Computed values

Fe3NiN in Pm-3m, at 4.5 GPa
functional: SCAN
net magnetic moment: 1.70 μB per atom
experiment: Fe3NiN (Pm-3m) at ambient pressure: saturation moment per atom = 1.43 μB (powder)

L12 TiCo3
functional: GGA-PBEsol
net magnetic moment: 0.60 μB per atom